Crystal; Symmetry; Case; observed; Method; Mean atomic volume [Å³/atom]
V5Ge3; P63/mcm; +3% biaxial strain in the (0001) plane; unstrained V5Ge3 (P63/mcm): volume = 14.23 Å³/atom (diffraction); CHGNet 0.3.0 (machine-learned potential); 14.4